Simulation summary

With DFT (PBE), we obtain for LaBiAl2O6 (lanthanum bismuth aluminum oxide) [#164] a volume of 13.5 Å³ per atom.

With DFT (PBEsol), we obtain for HfW2MoN4 (hafnium tungsten molybdenum nitride) [#164] (+1.2% equibiaxial strain in (11-20)) a volume of 10.4 Å³ per atom.

With PET-OMat-S (machine-learned potential), we obtain for the Ba-Mn-Sn compound BaMnSn2 [#139] a shear modulus (Hill average) of 14.45 GPa, a Young's modulus (Hill average) of 37.59 GPa, a Poisson's ratio (Hill average) of 0.301, a longitudinal speed of sound in a polycrystal of 3.004 km/s, a transverse speed of sound in a polycrystal of 1.604 km/s and an elastic Debye temperature of 168.4 K.

With PBE+D3(BJ), we obtain for Sn2S3Se [#156] (+1.5% (0001) biaxial strain, out-of-plane dimension fixed) an energy relative to the unstrained cell of 4.688 meV/atom and a mean in-plane stress, positive in tension of 2.079 GPa.

With DFT-LDA, we obtain for ZrTiSi4 [Amm2] (+2.4% biaxial strain in the (001) plane, other dimensions held) a density of states within about 0.2 eV of the Fermi level of 0.265 states/eV per atom.

With PBE+D3(BJ), we obtain for S (sulfur) [#152] (pressurized to 1.5 GPa) (remark: without LO-TO splitting) a highest zone-center phonon of 443 cm⁻¹. When S (orthorhombic (rhombic), Fddd) at ambient pressure is measured, the highest zone-centre phonon is 477 cm⁻¹ (100 K, Raman-active Ag internal mode, Raman scattering).

Calculations on Lu4AlNbO10 (lutetium aluminum niobium oxide) [#9] (+3% equibiaxial strain in (001)) with DFT (PBE) yield a volume of 15.0 Å³ per atom.

With DFT (PBEsol), we obtain for PdCo2 [I4/mcm] a theoretical band gap of 0.00 eV.

Calculations on monoclinic rubidium tantalate (+2.4% uniaxial strain parallel to [010]) with DFT (PBEsol) yield a longest distance from O to its first shell of neighbours of 2.083 Å and a mean transverse strain of -0.733 %.

With DFT (PBE), we obtain for RuCoCuAl3 [Amm2] a lattice constant a of 3.006 Å, a lattice constant b of 4.135 Å, a lattice constant c of 12.47 Å, a density of 6.520 g/cm³, a mean distance to the nearest neighbour of 2.524 Å and a shortest distance from Cu to its first shell of neighbours of 2.557 Å.

Calculations on HfTiNbN3 (hafnium titanium niobium nitride) [#164] (ordered, space group P-3m1, 0% unlike pairs) with PET-OMat-S (machine-learned potential) yield an energy relative to the P3m1 order of 12.86 meV/atom.

With vdW-DF-cx, we obtain for wurtzite lithium fluoride (remark: without LO-TO splitting) a highest zone-center phonon of 508 cm⁻¹. In experiments on LiF (Fm-3m), the highest zone-centre phonon is 305.2 cm⁻¹.

With Stillinger-Weber (force field), we obtain for HgZnS2 (mercury zinc sulfide) [#186] (+2.4% uniaxial strain parallel to [11-20]) a lowest optical phonon at the zone centre (negative if imaginary) of 39.26 cm⁻¹.

With DFT (PBE), we obtain for BaCaZr2O6 (barium calcium zirconium oxide) [#38] (remark: doubtful: it includes the strain energy of another functional's geometry) a formation energy of -3.23 eV per atom.

Calculations on Y2TaNbO8 [P2] with HSE06@PBE yield a theoretical band gap of 5.55 eV.

With DFT-LDA, we obtain for a sheet of SnPbSSe (in-plane εxx = εyy = +1.5%) (remark: doubtful) an ionization energy of 4.10 eV.

With DFT (PBE), we obtain for NaCl-type thallium bromide (+1.2% uniaxial strain parallel to [001]) (remark: without LO-TO splitting) a highest zone-center phonon of 47 cm⁻¹. In experiments on unstrained TlBr (Pm-3m), the zone-centre TO phonon is 43 cm⁻¹ (table mostly at 300 K).

With DFT (PBEsol), we obtain for TiC (titanium carbide) [#225] (in the TiN lattice) a mean distance to the nearest neighbour of 2.102 Å and a mean distance from the C site to its 6 nearest neighbours of 2.102 Å.

Calculations on Li2TaNbO6 (lithium tantalum niobium oxide) [#148] (+1.2% equibiaxial strain in (0001)) with DFT (PBEsol) yield a theoretical smallest direct gap of 2.947 eV.

With MACE-MPA-0 (machine-learned potential), we obtain for Fe2MnPtB4 (iron manganese platinum boride) [#6] a volume of 8.6 Å³ per atom.

Calculations on W2SSe3 [#156] with rev-vdW-DF2 yield a hole mass (harmonic mean over directions) of 0.851 m_e.

With DFT (PBEsol), we obtain for VTe (vanadium monotelluride) [#63] a magnetic moment of 0.00 μB per atom.

With DFT (r2SCAN), we obtain for cristobalite-type boron phosphate [#82] (-1% uniaxial strain parallel to [110]) (remark: without LO-TO splitting) a highest zone-center phonon of 1126 cm⁻¹.

With DFT (PBEsol), we obtain for CaLa2FeO6 (calcium lanthanum iron oxide) [#148] a density of 6.181 g/cm³, a mean distance to the nearest neighbour of 2.019 Å, a lattice constant a of 5.752 Å, a lattice constant c of 13.21 Å and a mean distance from the Ca site to its 6 nearest neighbours of 2.231 Å.